According to DFT (PBE), orthorhombic GeNi in Pnma ([010] axis strained uniaxially by -1%) has a longest distance from Ni to its first shell of neighbours of 2.819 Å and a mean transverse strain of 0.409 %.
According to HSE06@PBE, a freestanding sheet of BiSb$_3$Se$_6$ has a theoretical band gap of 1.05 eV.
According to DFT (PBE), AlInNSb in P3m1 has a lattice constant a of 3.940 Å, a lattice constant c of 6.609 Å, a density of 5.188 g/cm³ and a mean distance to the nearest neighbour of 2.175 Å.
According to PET-MAD-S 1.6 (machine-learned potential), C$_2$SiTi in P6$_3$mc (-3% (0001) biaxial strain) (remark: without LO-TO splitting) has a highest zone-center phonon of 843 cm-1.
According to rev-vdW-DF2, BN in Fmm2 (-3% [010] uniaxial strain, lateral dimensions fixed) has an electron effective mass of 0.46 m_e.
At the DFT (r2SCAN) level, CMoSiTi in R3m (strained +2.4% in shear between [11$\bar{2}$0] and [1$\bar{1}$00]) shows a theoretical band gap of 0.00 eV.
According to DFT (LDA), ordered GeS$_{0.25}$Se$_{0.75}$ in Pm (-1% (001) biaxial strain) has a volume of 20.8 Å³/atom.
According to DFT (LDA), Heusler Cu$_2$InLu (strained +0.75% in shear between [110] and [001]) has a density of states within about 0.2 eV of the Fermi level of 0.332 states/eV per atom and a mean Fermi velocity of 7.212 10⁵ m/s.
According to DFT (PBE), HfNb$_2$Si$_4$Ta in Pmmm (at p = 5 GPa) has a volume of 15.8 Å³/atom.
At the DFT (PBEsol) level, In$_6$Ni$_4$Rb in P$\bar{6}$m2 (at the lattice parameters of RbAu$_4$In$_6$) shows a theoretical band gap of 0.00 eV.
At the DFT (r2SCAN) level, As$_3$GaIn$_2$ in Imm2 (remark: doubtful: it includes the strain energy of another functional's geometry) shows a formation energy of -0.40 eV/atom.
At the DFT (r2SCAN) level, ordered Si$_{2.5}$Ge$_{0.5}$N$_4$ in Cc (+2% biaxial strain parallel to (001), zero out-of-plane strain) shows an electron effective mass of 0.46 m_e.
According to PET-OMat-S (machine-learned potential), SnWSe5 in I4mm has a formation energy of 0.08 eV/atom.
At the PET-OMAD-S (machine-learned potential) level, Al$_2$InN$_6$Sc$_3$ in P3m1 (at p = 8 GPa) (remark: without LO-TO splitting) shows a highest zone-center phonon of 716 cm-1.
At the PBE+D3(BJ) level, S$_2$W in P6$_3$/mmc ([11$\bar{2}$0] axis strained uniaxially by -1.2%) shows a hole mass (harmonic mean over directions) of 0.647 m_e, an energy relative to the unstrained cell of 2.058 meV/atom and a uniaxial stress, positive in tension of -3.048 GPa. In experiments on S2W (single layer, P63/mmc), the hole mass is 0.39 m_e (monolayer, film, 300 K, parabolic fit of ARPES bands).
At the SevenNet-l3i5 (machine-learned potential) level, SiO2 in Fddd shows a volume of 14.0 Å³/atom. As measured, SiO2 (P3221) has a volume of 12.56 Å³/atom (298 K, diffraction).